KNaCl2 (Imma); r2SCAN+rVV10; formation energy -2.2 eV per atom
BaCe(BO3)2 (R-3); DFT-r2SCAN; density 4.53 g/cm³; energy above competing phases 38 meV/atom; cohesive energy 6.65 eV/atom
ZrSnS2 (P63/mmc); DFT-PBEsol; density 4.96 g/cm³; states at Fermi level 0.46 per eV per atom
NaLiAg2Te2 (Pmc21); r2SCAN+rVV10; volume 24 Å³ per atom
Zr5BSb3 (P63/mcm); a learned potential, quasi-harmonic to first order, on a structure that the potential relaxed and DFT didn't; mean linear thermal expansion at 300 K by a learned potential 8.3 10⁻⁶/K; mean linear thermal expansion from 300 to 1000 K by a learned potential 8.7 10⁻⁶/K; mean Grüneisen parameter at 300 K by a learned potential 1.70; thermal pressure coefficient at 300 K by a learned potential 3.28 MPa/K; thermal expansion along a at 300 K by a learned potential 7.0 10⁻⁶/K; thermal expansion along b at 300 K by a learned potential 7.0 10⁻⁶/K
NbHS2 (P63/mmc); DFT-r2SCAN; net magnetic moment 0.0 μB per atom
WTeO6 (R-3); DFT-r2SCAN; mean electron effective mass 0.63 electron masses
calcium nitride bromide (R-3m); GW (G0W0@r2SCAN); calculated band gap 4.1 eV
LaPd3Ga2 (P6/mmm); DFT-r2SCAN; net magnetic moment 0.0 μB per atom
Cs2LiPS4 (C2/c), temperature: 300; DFT-PBEsol; lattice thermal conductivity in its best direction at 300 K by the Boltzmann equation in PBEsol 0.66 W/(m K); mean lattice thermal conductivity with one isotope of each element at 300 K by the Boltzmann equation in PBEsol 0.52 W/(m K); share of the heat-carrying phonons' scattering that is by four-phonon collisions at 300 K by the Boltzmann equation in PBEsol 18 %; free path beyond which half of the heat is carried at 300 K by the Boltzmann equation in PBEsol 5.6 nm
Li2SrSiS4 (I-42m); DFT-r2SCAN (remark: without LO-TO splitting); highest zone-center phonon frequency 517 cm⁻¹
PbHgMo2S4 (P3m1); DFT-r2SCAN; formation energy -0.7 eV per atom
B2 ScCu (Pm-3m); DFT-r2SCAN; volume 17 Å³ per atom [experiment: volume = 17.26 Å³/atom (diffraction)]
Tl4V2O7 (P-3m1); DFT-r2SCAN; mean electron effective mass 1.85 electron masses
antimony trioxide (Ama2); DFT-HSE06; calculated least direct gap 4.28 eV [experiment: Sb2O3 (Pccn): band gap = 3.32 eV (powder, UV-Vis diffuse reflectance)]
Li11Si6As5Te22 (C2); r2SCAN+rVV10; volume 27 Å³ per atom
MnRuAs (P-62m); DFT-r2SCAN; volume 15 Å³ per atom [experiment: volume = 14.76 Å³/atom (diffraction)]
SmCo2O2 (C2/m); DFT-r2SCAN; volume 12 Å³ per atom
lanthanum copper oxysulfide (P4/nmm), temperature: 300, bands: hse06, carriers: holes, doping: 19; perturbation theory (r2SCAN); electronic permittivity, as AMSET was given it 6.7
Mg2RuRh (Pmmn); DFT-r2SCAN; density 6.95 g/cm³; cohesive energy 3.86 eV/atom; states at Fermi level 0.852 per eV per atom
CuPdTe3 (R3m); r2SCAN with spin-orbit coupling; mean spin splitting at the Fermi level in r2SCAN 74 meV
ZrHgCd (F-43m); DFT-r2SCAN; net magnetic moment 0.0 μB per atom
Y3HgInCl12 (Cm); r2SCAN+rVV10; calculated Kane energy of the transition across the least direct gap 0.01 eV
ZrTiTc (I4mm); DFT-r2SCAN; density 7.38 g/cm³; cohesive energy 5.86 eV/atom; states at Fermi level 0.633 per eV per atom